Crystal & Symmetry & System & Functional & low-frequency dielectric constant & experimental value \\
\hline
tetragonal Al5P4Sb & I-4, #82 & - & PBEsol & 11.4 & - \\
fergusonite LaNbO4 & C2/c, #15 & +1.6% uniaxial strain along [001] & PBEsol & 24.8 & unstrained LaNbO4 (C2/c): static permittivity 20 (ceramic, at microwave frequency) \\
monoclinic Sr2ScNbO6 & C2/m, #12 & +3.6% shear strain between [001] and [010] & r2SCAN & 40.3 & - \\
tetragonal Ga2AlN3 & I-4m2, #119 & -2.25% biaxial strain in the (110) plane, other dimensions held & PBEsol & 9.1 & - \\
orthorhombic AcBr2I & Cmcm, #63 & - & PBEsol & 10.4 & - \\
monoclinic Sr2ZnTeO6 & C2/m, #12 & - & PBEsol & 18.5 & static permittivity 14.1 (powder) \\
rhombohedral Lu2YBiO6 & R3, #146 & on the lattice of Lu2BiSbO6 & PBEsol & 37.8 & - \\
hexagonal AgAlO2 & P63/mmc, #194 & -1.5% biaxial strain in the (11-20) plane & r2SCAN & 10.0 & - \\